Calculated properties

Crystal  Space group  System  Functional  Remark  Result  experiment
BaFeSbO6  P312  -  AM05  -  highest spin magnetic moment among all atomic sites 2.244 μ_B  -
Y2ScInN4  Pmm2  -  HSE06 hybrid DFT  -  theoretical direct gap Eg,dir 1.839 eV  -
Cr2Mo5  C2/m  -  HSE06 hybrid DFT  -  near-Fermi-level density of states (DOS, window half-width ≈ 0.2 eV) 0.461 states/eV per atom; VRH shear modulus G 134.6 GPa; E_Hill 348.8 GPa; νH 0.295; vL (polycrystal) 6.916 km/s; polycrystalline transverse sound velocity 3.727 km/s  -
Co4CuSe8  F-43m  +1.2% uniaxial strain along [001]  DFT (PBEsol)  -  near-Fermi-level density of states (DOS, window half-width ≈ 0.4 eV) 0.546 states/eV per atom; total energy per atom referenced to zero strain 0.449 meV/atom; uniaxial tensile stress (negative in compression) 0.713 GPa  -
Ag2UF6  P-62m  -  HSE06 hybrid DFT  -  ΔHf -2.77 eV/atom  -
nickeline (NiAs)  P63/mmc  -  revTPSS  -  volume 13.8 Å^3/atom  volume 14.07 Å³/atom (diffraction)
Ga3Al3N5As  Pmm2  -  SevenNet-0 (machine-learned potential)  doubtful: it relaxed to a cell whose proportions differ from the given one's by over 8%  VRH shear modulus G 59.59 GPa; E_Hill 158.4 GPa; νH 0.329; empirical Vickers hardness estimate 8.999 GPa; vL (polycrystal) 7.061 km/s; polycrystalline transverse sound velocity 3.567 km/s  -
ZrTiGe2Se2  P4mm  -  r2SCAN meta-GGA  -  VRH shear modulus G 72.83 GPa; E_Hill 178.8 GPa; elastic stiffness coefficient c11 210.9 GPa; elastic stiffness coefficient c12 65.07 GPa; elastic stiffness coefficient c13 69.19 GPa; elastic stiffness coefficient c33 163.1 GPa  -
TiMo2SnS8  P2/m  P = 4 GPa  rev-vdW-DF2  -  near-Fermi-level density of states (DOS, window half-width ≈ 0.4 eV) 0.360 states/eV per atom  -
BaSrHf2O6  I-42m  -  DFT (PBEsol)  -  average electron effective mass 0.63 m_e  -
Fe6AlGe  P-6m2  alternating spin-up and spin-down (0001) planes  DFT (PBEsol)  -  magnetic moment 0.00 μB per atom  -
LaMn2Si2N  Cmmm  -  MACE-MPA-0 (machine-learned potential)  -  volume 14.3 Å^3/atom  -
CrWN2  Pmm2  +1.6% biaxial strain in the (001) plane, other dimensions held  r2SCAN meta-GGA  -  near-Fermi-level density of states (DOS, window half-width ≈ 0.2 eV) 0.679 states/eV per atom; avg. Fermi velocity vF 3.121 10⁵ m/s; total energy per atom referenced to zero strain 13.71 meV/atom; average in-plane stress (tensile positive) 14.56 GPa  -
CoNi  Pmma  P = 20 GPa  DFT (PBEsol)  -  bulk modulus B0 329 GPa  -
MgAu2SiSe4  I-42m  -  mBEEF  -  volume 24.4 Å^3/atom  -
cubic double perovskite ScPb2TaO6  -  P = 3 GPa  HSE06 hybrid DFT  -  volume 13.2 Å^3/atom  -